DFT results

When trigonal SrMgZn2Ge2 (space group P-3m1) (-2.4% (0001) biaxial strain, out-of-plane dimension fixed) is calculated with DFT (PBEsol) (remark: doubtful: two programs disagree under PBEsol), the strain energy Es is 13.84 meV/atom.
We ran r2SCAN meta-GGA on tetragonal ZrTaNb2Ge2 (space group P4mm) and found that its average volume per atom is 18 Å³/atom.
We ran MS1 on triclinic FeTiF6 (space group P-1) (remark: not the ground state) and found that its max. atomic spin moment ms is 3.766 Bohr magnetons.
We ran DFT (PBEsol) on trigonal InAl5N4P2 (space group P3m1) and found that its formation enthalpy is -0.8 eV atom⁻¹.
When tetragonal AuAlSe2 (space group P-4m2) is calculated with rev-vdW-DF2 (remark: without LO-TO splitting), the top zone-centre optical mode is 282 cm-1.
We ran r2SCAN meta-GGA on Cd6SeSTe4 (space group C2) and found that its average volume per atom is 29 Å³/atom.
We ran DFT (PBEsol) on Ti3FeRh2 (space group P4/mmm) and found that its D_calc is 8.146 g/cm3, its average distance from each atom to its closest neighbor is 2.596 angstrom, its a-axis length is 2.921 angstrom, its c is 9.683 angstrom and its avg. 1NN shell distance (Ti site) is 2.748 angstrom.
When trigonal Sc2S2Te (space group P-3m1) is calculated with optB88-vdW, the formation enthalpy is -1.8 eV atom⁻¹.
We ran PET-MAD-S 1.6 (machine-learned potential) on chalcostibite CuSbS2 (under biaxial strain of -0.5% in the (001) plane) and found that its average volume per atom is 21 Å³/atom. In experiments on unstrained CuSbS2 (Pnma), the volume is 20.70 Å³/atom (diffraction).
When orthorhombic In2Al2NP3 (space group Amm2) is calculated with r2SCAN meta-GGA (remark: without LO-TO splitting), the top zone-centre optical mode is 589 cm-1.
We ran r2SCAN meta-GGA on tetragonal MoFe8 (space group I4/mmm) (remark: doubtful) and found that its D_calc is 8.350 g/cm3, its average distance from each atom to its closest neighbor is 2.462 angstrom, its a-axis length is 8.615 angstrom, its c is 2.909 angstrom and its ⟨dNN⟩ (Fe site, 14-fold coordination) is 2.660 angstrom.
We ran PET-OMat-S (machine-learned potential) on HgZn2CdSSe3 (space group Cm) (+1.5% biaxial strain in the (001) plane, other dimensions held) and found that its strain energy Es is 4.007 meV/atom and its direction-averaged in-plane stress σip (positive for tension) is 1.602 GPa.
When orthorhombic Sc2FeRuIn2 (space group Amm2) (+2.4% [100] uniaxial strain) is calculated with r2SCAN+rVV10, the theoretical E_gap is 0.2 eV.
We ran DFT-LDA on orthorhombic ZrCoZn (space group Cmcm) (+1.6% [001] uniaxial strain, lateral dimensions fixed) and found that its theoretical E_gap is 0.0 eV.
When orthorhombic SiGe (space group Amm2) is calculated with r2SCAN meta-GGA (remark: without LO-TO splitting), the top zone-centre optical mode is 477 cm-1. As measured, Si0.5Ge0.5 (diamond-type random alloy, Fd-3m) has a highest zone-centre phonon of 490 cm⁻¹ (film, 300 K, Raman scattering).
When tetragonal ZrInSi2 (space group P4/mmm) (lattice fixed to that of ZrInAl2) is calculated with optB88-vdW (remark: doubtful), the average Fermi velocity is 6.312 10⁵ m/s.